First-principles data

Experimentally, GaS (3-layer polytype, R3m) has a band gap of 2.53 eV (nanostructure, optical). At the PBE0@PBE level, an atomically thin sheet of GaS (R3m) (number of layers: 4) shows a computed band gap of 3.09 eV.